First-principles data

## AuCuBr6 [R-3]
r2SCAN+D3(BJ) results
remark: doubtful: the gap is so narrow that the bands may be crossed or inverted
computed Eg: 0.03 eV

## CaYSe2 [P63/mmc]
WC results
computed Eg: 0.00 eV

## silver thiophosphate (Ag3PS4) [Pmn21], [001], [010] shear strain component = +4.5%
GGA-PBEsol results
computed Eg: 1.03 eV
measured: unstrained Ag3PS4 (Pmn21): optical gap = 2.43 eV (at room temperature, by diffuse reflectance)

## C22H12S2 [P21]
M06-SX results
computed Eg: 2.33 eV

## Rh5Co [P2/m], 120-degree spiral spin configuration
LDA results
computed Eg: 0.00 eV

## Mg2HfAl [P4/mmm], on the lattice of Mg2HfIn
LDA (VWN) results
computed Eg: 0.00 eV

## Zn3InBiSe6 [R3]
HSE results
computed Eg: 1.95 eV

## Zr2HfSn2Se10 [P3m1]
HSE03 results
computed Eg: 0.89 eV

## Hg2SiTe4 [C2]
TM results
computed Eg: 0.72 eV

## GeSeTe, sheet, -0.5% biaxial strain in its plane
WC results
computed Eg: 0.00 eV

## WAlS4 [Cmmm]
HSE results
computed Eg: 0.00 eV

## HgSnS [Cmcm], under an applied pressure of 0.5 GPa
rev-vdW-DF2 results
computed Eg: 0.00 eV